Crystal & Symmetry & System & Functional & Remark & Result & experiment \\
\hline
high-pressure delta-V$_2$O$_5$ & - & - & GW (G₀W₀@HSE06) & - & theoretical minimum direct energy gap 3.042 eV & V2O5 (Pmmn): smallest direct gap 2.3 eV (powder, diffuse reflectance) \\
Ba$_2$Sr$_3$Pt & C2/m & - & PET-OMAD-S (machine-learned potential) & - & ω$_{max}$(Γ) of the simulation cell 146.6 cm-1 & - \\
alpha-Bi$_2$O$_3$ & - & -0.8% biaxial strain in the (001) plane & DFT-r2SCAN & without LO-TO splitting & ω$_{max}$(Γ) 543 cm-1 & - \\
ZnHfAs$_2$ & R$\bar{3}$m & - & DFT-r2SCAN & - & density 8.295 g/cm^3; mean NN distance 2.692 Å; lattice parameter a 3.806 Å; lattice parameter c 18.85 Å; average Zn-site bond length (6 nearest neighbors) 2.683 Å & - \\
Pb$_4$Te$_2$Br$_3$Cl & Cm & - & rVV10 & - & bulk modulus 24 GPa & - \\
Ta$_2$Al$_3$Pb & Fmmm & - & OFR2 & - & average volume per atom 21.9 Å^3/atom & - \\
Be2SnGeAs4 & I-4 & -1% biaxial strain in the (001) plane & PET-OMat-S (machine-learned potential) & - & average volume per atom 21.3 Å^3/atom & - \\
Ga$_4$PAsSb$_2$ & Pmm2 & -1.5% uniaxial strain along [010] & B3PW91 & - & theoretical energy band gap 0.99 eV & - \\
Ag2ScBSe4 & I-4 & - & DFT-r2SCAN & - & average volume per atom 23.3 Å^3/atom & - \\
Cs$_2$AuH$_5$ & I4mm & - & PBEsol+D3 & - & directionally averaged hole effective mass (harmonic mean) 1.153 m₀ & - \\
BeCuAgSiS4 & I-4 & - & BEEF-vdW & - & formation energy from the elements -0.56 eV atom⁻¹ & - \\
SiS2 & P3221 & at 1.5 GPa & PET-OMAD-S (machine-learned potential) & - & lowest zone-center optical phonon frequency (negative if imaginary) 85.54 cm-1 & - \\
HfTiLi & P4/nmm & - & DFT-HSE06 & - & average volume per atom 20.4 Å^3/atom & - \\
gamma-CuBr & F-43m & - & DFT-PBEsol & - & average volume per atom 21.8 Å^3/atom & volume 23.03 Å³/atom (diffraction) \\
InScAl$_3$N$_5$ & R3m & -2.4% uniaxial strain along [0001] & HSE12 & - & theoretical energy band gap 3.35 eV & - \\
SnWMoS6 & Cm & - & rVV10 & without LO-TO splitting & ω$_{max}$(Γ) 398 cm-1 & - \\
InGa$_2$AlAs$_4$ & Pmm2 & -1.6% biaxial strain in the (001) plane & DFT (LDA) & - & theoretical energy band gap 0.26 eV & - \\
CsNaAg$_2$Te$_2$ & P$\bar{3}$m1 & - & DFT-HSE06 & - & average volume per atom 31.6 Å^3/atom & - \\
NbCdI$_4$ & C2/m & - & r2SCAN+D3(BJ) & doubtful: the cells may be in different spin or electronic states, so their differences needn't come from the stated change & lowest zone-center optical phonon frequency (negative if imaginary) 47.63 cm-1 & - \\
NbReMo$_2$Se$_8$ & Pmm2 & +3% biaxial strain in the (010) plane & TM & - & electronic density of states near the Fermi level (within about 0.4 eV) 0.422 states/eV per atom & - \\
Na$_5$BiF$_8$ & C2/m & - & WC & - & theoretical minimum direct energy gap 5.001 eV & - \\
beta-GaN & - & +2.4% biaxial strain in the (110) plane, other dimensions held & DFT-r2SCAN & - & theoretical energy band gap 1.75 eV & unstrained GaN (zincblende, F-43m): band gap 3.28 eV (0 K) \\
Y$_2$Ag$_2$ZnHgGa$_4$ & C222 & - & rVV10+U & - & electronic density of states near the Fermi level (within about 0.2 eV) 0.369 states/eV per atom & - \\
Li$_2$ScRhO$_4$ & P2/m & - & DFT-HSE06 & - & theoretical minimum direct energy gap 3.153 eV & - \\